First-principles data

Crystal; Symmetry; Method; Volume [Å3/atom]; experimental value
cubic Nb3Rh; Pm-3n; MS-PBEl; 16.9; volume = 16.73 Å³/atom (diffraction)